DFT results

α-GeSe (space group Pnma) by vdW-DF-cx -> average volume per atom 22 Å³ per atom [experimental value: volume 22.91 Å³/atom (diffraction)]
Ag3LaSb2S6 (space group R3), Pd substitutional on Ag by the study of a defect (r2SCAN+rVV10, along one configuration coordinate) -> acceptor-related photoluminescence bandwidth (room temperature) 0.46 eV, total Huang-Rhys (HR) factor of the defect centre 51.1
TlLiI4 (space group I-4) by r2SCAN+rVV10 -> shear modulus 5 GPa, modulus of elasticity in tension 13 GPa
SnHf3O8 (space group P-1) by r²SCAN -> heat of formation -3.3 eV/atom
Hf2Sc2N (space group P4/mmm) by r²SCAN (remark: the magnetic order is undecided) -> highest magnetic moment on any atom 0.37 Bohr magnetons, saturation magnetisation μ_0M_s 0.00 T, abs((N_↑ − N_↓)/(N_↑ + N_↓)) at EF 0.00 %, min(E_non-FM) − EFM -3 meV per magnetic atom
Bi3NaO3SICl (space group P2_1/m) by HSE -> calculated minimum direct energy gap 2.02 eV
Ti3O (space group P6_222) by r²SCAN -> average volume per atom 14 Å³ per atom [experimental value: Ti3O (P-31c): volume 13.72 Å³/atom (diffraction)]
Nb3Zr13N16 (space group Pm-3m) by GGA-PBEsol -> heat of formation -1.8 eV/atom
AlCoO3 (space group C2/m), (100) surface plane, spin-restricted by r²SCAN -> surface energy per unit area 1.2 J m-2
OsPTe (space group P2_1/c) by r²SCAN -> average volume per atom 19 Å³ per atom
UHf3C4 (space group Pmmm), (010) surface by r²SCAN -> surface energy per unit area 1.8 J m-2
Ba2Hg5In (space group Pmmn) by r²SCAN -> ρ_calc 9.49 g/cc, ΔE vs. competing phases 18 meV per atom, cohesive energy 1.59 eV/atom, DOS at the Fermi level 0.55 per eV per atom
Sc23AgTe12S24 (space group Pmm2) by HSEsol -> heat of formation -1.8 eV/atom
CdCO2I2 (space group P2_1/c) by r2SCAN+rVV10 -> ρ_calc 4.37 g/cc, ΔE vs. competing phases 26 meV per atom, cohesive energy 3.96 eV/atom
AlAs (space group Pbam) by r²SCAN -> net magnetization 0.0 μB per atom
CaPd6Bi (space group P-6m2) by r²SCAN -> ρ_calc 10.72 g/cc, ΔE vs. competing phases 42 meV per atom, cohesive energy 4.00 eV/atom, DOS at the Fermi level 0.48 per eV per atom
TiB2 (space group P-3m1) by r²SCAN -> ρ_calc 4.14 g/cc, cohesive energy 6.36 eV/atom, DOS at the Fermi level 0.269 per eV per atom [experimental value: TiB2 (P6/mmm): cohesive energy 445 kcal/mol (derived from formation enthalpy at 298 K); TiB2 (hexagonal, hP3, P6/mmm): density 4.5 g/cm³]
GaMnO3 (space group P-1) by r²SCAN -> net magnetization 0.0 μB per atom
KBTeO5 (space group Pna21) by HSE -> calculated electronic band gap 4.1 eV
Ga3TeS2 (space group Cmcm) by HSE -> average volume per atom 28 Å³ per atom
Cs2Sb2TeS3 (space group P-1) by r2SCAN+rVV10 -> shear modulus 9 GPa, modulus of elasticity in tension 23 GPa
Bi17GdTe17Se18S (space group P1), (121) surface plane by r2SCAN+rVV10 -> surface energy per unit area 0.3 J m-2
LaSi (space group Cmcm), (010) surface plane by r²SCAN -> WF 2.2 eV
La3GeC (space group Pm-3m), (110) surface by r2SCAN+rVV10 -> surface energy per unit area 1.2 J m-2
PdNiV (space group Pmmn) by r²SCAN -> ρ_calc 9.32 g/cc, ΔE vs. competing phases 38 meV per atom, cohesive energy 4.71 eV/atom, DOS at the Fermi level 0.66 per eV per atom
TaBaN2 (space group P4/nmm) by r2SCAN+rVV10 -> surface energy of the most stable facet and termination 0.38 J m-2, work function ϕ of the energetically favoured termination of the easiest-to-form crystal face 3.15 eV
Cd2Nb2O7 (space group Fd-3m) by r²SCAN -> heat of formation -2.4 eV/atom
LiRuGaSn (space group F-43m) by r²SCAN -> bulk modulus B 114 GPa
Cs2WO3F4 (space group Cmc2_1) by r²SCAN -> ε_elec from r2SCAN 2.37
W2ZrO8 (space group P2_1/m) by r2SCAN+rVV10 -> ρ_calc 7.10 g/cc, ΔE vs. competing phases 110 meV per atom, cohesive energy 6.77 eV/atom [experimental value: W2ZrO8 (P213): density 5.072 g/cm³]
Bi4AgS7 (space group Cm) by r2SCAN+rVV10 -> ρ_calc 6.61 g/cc, ΔE vs. competing phases 46 meV per atom, cohesive energy 3.26 eV/atom, DOS at the Fermi level 0.36 per eV per atom
BaSrTiO4 (space group P4/nmm) by HSE -> calculated electronic band gap 3.5 eV